First-principles data

According to r2SCAN, CoPd2 (Immm) (spins parallel) has a DOS within ~0.4 eV of EF of 0.761 states/eV per atom, a spin polarization near EF of -68.44 % and a largest atomic spin magnetic moment of 2.301 μ_B. At the r2SCAN level, CrZn12 (Im-3, No. 204) (remark: not the ground state) shows a DOS within ~0.4 eV of EF of 0.341 states/eV per atom, a spin polarization near EF of 3.04 % and a largest atomic spin magnetic moment of 3.393 μ_B. According to rev-vdW-DF2, Sn2Ta2SSe7 (P3m1) (-1.6% biaxial strain in the (0001) plane) has a DOS within ~0.4 eV of EF of 0.358 states/eV per atom, an E(ε) − E(0) of 5.750 meV per atom and a mean in-plane stress (negative in compression) of -2.465 GPa. At the PBEsol level, BaPbUCoO6 (P4/nmm, No. 129) (remark: doubtful) shows a DOS within ~0.4 eV of EF of 0.617 states/eV per atom, a spin polarization near EF of -28.90 % and a configurational energy (F-43m ordering taken as zero) of 37.36 meV per atom. At the LDA level, Co2PdSe4 (P1, No. 1) (P1 ordered phase) shows a DOS within ~0.4 eV of EF of 0.828 states/eV per atom. According to r²SCAN-L, Zr8Pt4Zn3Hg (Immm, No. 71) has a DOS within ~0.4 eV of EF of 0.945 states/eV per atom. At the PBEsol level, Ba2CoAuN2 (Pmmm, No. 47) (using the Ba2CoCuN2 cell parameters) shows a DOS within ~0.4 eV of EF of 0.438 states/eV per atom and a largest atomic spin magnetic moment of 0.511 μ_B. At the HSE06 level, TiV2CN2 (I4/mmm, No. 139) shows a DOS within ~0.4 eV of EF of 0.440 states/eV per atom. At the PBEsol level, Ti6C5O (C2/m, No. 12) shows a DOS within ~0.4 eV of EF of 0.274 states/eV per atom. At the r2SCAN level, Hf4TiNbN6 (P3m1, No. 156) (+3.6% shear, axes [0001] and [1-100]) shows a DOS within ~0.4 eV of EF of 0.325 states/eV per atom, an E(ε) − E(0) of 9.768 meV per atom and a shear stress component of 7.867 GPa. According to BEEF-vdW, Sc4TiMnCu6 (P-3m1, No. 164) (remark: doubtful) has a DOS within ~0.4 eV of EF of 1.029 states/eV per atom, a spin polarization near EF of -13.21 % and a largest atomic spin magnetic moment of 3.159 μ_B. According to PBEsol, ScTaCo (P4/nbm, No. 125) (using the TaNbCo cell parameters) has a DOS within ~0.4 eV of EF of 1.123 states/eV per atom. According to TASK, Mg6SiGe3 (Cm, No. 8) has a DOS within ~0.4 eV of EF of 0.242 states/eV per atom. According to r2SCAN, TiTaO4 (I41/a, No. 88) (under an applied pressure of 20 GPa) has a DOS within ~0.4 eV of EF of 0.415 states/eV per atom, a spin polarization near EF of 72.85 % and a largest atomic spin magnetic moment of 0.791 μ_B. At the optB86b-vdW+SOC level, Rb2MnFeC6N6 (Fm-3m) shows a DOS within ~0.4 eV of EF of 0.267 states/eV per atom, a largest atomic spin magnetic moment of 0.871 μ_B and a largest orbital moment magnitude on any atom of 0.070 μ_B. According to SOGGA, TiNb2WCo2 (I4mm, No. 107) (under biaxial strain of +3% in the (001) plane) has a DOS within ~0.4 eV of EF of 1.173 states/eV per atom. At the LDA level, ZrIr (Pmma, No. 51) shows a DOS within ~0.4 eV of EF of 0.710 states/eV per atom. According to TPSS, Ti5Co6Ni (Immm) (at 3 GPa) has a DOS within ~0.4 eV of EF of 0.795 states/eV per atom. At the BEEF-vdW level, Pd10AlGaAs2 (I4/mmm, No. 139) shows a DOS within ~0.4 eV of EF of 0.226 states/eV per atom. Experiment gives unstrained Y2Ru2O7 (Fd-3m) an ordered moment of 1.36 μB (for Ru, roughly, by neutron scattering). According to optPBE-vdW, pyrochlore yttrium ruthenate (under biaxial strain of -3% in the (001) plane) has a DOS within ~0.4 eV of EF of 0.718 states/eV per atom, a spin polarization near EF of -12.96 % and a largest atomic spin magnetic moment of 0.316 μ_B. According to HSE06+D3(BJ), Zr2Se3Te (P-6m2, No. 187) has a DOS within ~0.4 eV of EF of 0.225 states/eV per atom. At the r2SCAN level, SrRuFeO6 (P-31m, No. 162) (remark: not the ground state) shows a DOS within ~0.4 eV of EF of 0.401 states/eV per atom, a spin polarization near EF of -22.65 %, a largest atomic spin magnetic moment of 2.383 μ_B and a configurational energy (P312 ordering taken as zero) of 36.82 meV per atom. At the r²SCAN+rVV10 level, Ta2IrNi8 (C2/m, No. 12) (under biaxial strain of +1.5% in the (001) plane) shows a DOS within ~0.4 eV of EF of 0.983 states/eV per atom. At the MN15-L level, Sn6Se5 (C2/m) shows a DOS within ~0.4 eV of EF of 0.335 states/eV per atom.